{"compound": "Ba3SrCa2Mo2O12", "space_group": "P-4m2", "method": "r2SCAN", "linear pressure coefficient of Eg [meV/GPa]": 12.7, "calculated bandgap volume deformation potential αV [eV]": -1.57, "bulk modulus [GPa]": 124}
{"compound": "BiFeF6", "space_group": "R-3", "method": "r2SCAN+U", "linear pressure coefficient of Eg [meV/GPa]": 22.4, "calculated bandgap volume deformation potential αV [eV]": -0.27, "calculated volume deformation potential of the minimum direct band gap [eV]": -0.25, "d ln μ/d ln V of the magnetic moment μ": -0.01, "bulk modulus [GPa]": 12.0}
{"compound": "Na3Ga(HPO4)(PO4)(OH)", "space_group": "C2/m", "method": "r2SCAN", "linear pressure coefficient of Eg [meV/GPa]": 82.0, "calculated bandgap volume deformation potential αV [eV]": -5.21, "calculated volume deformation potential of the minimum direct band gap [eV]": -5.28, "bulk modulus [GPa]": 63.5}
{"compound": "InGaF6", "space_group": "P-31c", "method": "r2SCAN", "linear pressure coefficient of Eg [meV/GPa]": 44.5, "calculated bandgap volume deformation potential αV [eV]": -1.93, "calculated volume deformation potential of the minimum direct band gap [eV]": -3.09, "bulk modulus [GPa]": 43.3}
{"compound": "CrTaMoO6", "space_group": "C2/c", "method": "r2SCAN+U", "linear pressure coefficient of Eg [meV/GPa]": -1.3, "calculated bandgap volume deformation potential αV [eV]": 0.29, "calculated volume deformation potential of the minimum direct band gap [eV]": 0.21, "d ln μ/d ln V of the magnetic moment μ": 0.22, "bulk modulus [GPa]": 226}
{"compound": "CoMoO3(SeO3)·H2O", "space_group": "P-1", "method": "r2SCAN+U", "linear pressure coefficient of Eg [meV/GPa]": -41.3, "calculated bandgap volume deformation potential αV [eV]": 2.21, "calculated volume deformation potential of the minimum direct band gap [eV]": 2.28, "d ln μ/d ln V of the magnetic moment μ": -0.02, "bulk modulus [GPa]": 53.4}
{"compound": "Ba2V3F12", "space_group": "P-1", "method": "r2SCAN+U", "linear pressure coefficient of Eg [meV/GPa]": 3.4, "calculated bandgap volume deformation potential αV [eV]": -0.19, "calculated volume deformation potential of the minimum direct band gap [eV]": -0.18, "d ln μ/d ln V of the magnetic moment μ": 0.02, "bulk modulus [GPa]": 54.0}
{"compound": "Ag2SiF6", "space_group": "C2/m", "method": "r2SCAN", "linear pressure coefficient of Eg [meV/GPa]": -54.2, "calculated bandgap volume deformation potential αV [eV]": 1.31, "calculated volume deformation potential of the minimum direct band gap [eV]": 1.34, "bulk modulus [GPa]": 24.2}
{"compound": "Ge2SeS", "space_group": "P2_1/m", "method": "r2SCAN+rVV10", "linear pressure coefficient of Eg [meV/GPa]": -53.5, "calculated bandgap volume deformation potential αV [eV]": 1.42, "calculated volume deformation potential of the minimum direct band gap [eV]": 1.42, "bulk modulus [GPa]": 26.5}
{"compound": "cubic ZrW2O8", "space_group": "P2_13", "method": "r2SCAN", "linear pressure coefficient of Eg [meV/GPa]": 17.1, "calculated bandgap volume deformation potential αV [eV]": -1.71, "calculated volume deformation potential of the minimum direct band gap [eV]": -1.81, "bulk modulus [GPa]": 99.9, "experiment": "bulk modulus = 74.5 GPa (alpha, cubic, 300 K, resonant ultrasound)"}
{"compound": "K2Na2IrO4", "space_group": "P21/c", "method": "r2SCAN", "linear pressure coefficient of Eg [meV/GPa]": -13.2, "calculated bandgap volume deformation potential αV [eV]": 0.67, "calculated volume deformation potential of the minimum direct band gap [eV]": 0.68, "d ln μ/d ln V of the magnetic moment μ": 0.07, "bulk modulus [GPa]": 51.0}
{"compound": "InSbO4", "space_group": "Cmmm", "method": "r2SCAN", "linear pressure coefficient of Eg [meV/GPa]": 48.2, "calculated bandgap volume deformation potential αV [eV]": -8.55, "calculated volume deformation potential of the minimum direct band gap [eV]": -8.55, "bulk modulus [GPa]": 177}